First-principles data

Pt by AM05 → cell volume per atom 14.9 Å³/atom; vs experiment: volume 15.09 Å³/atom (diffraction)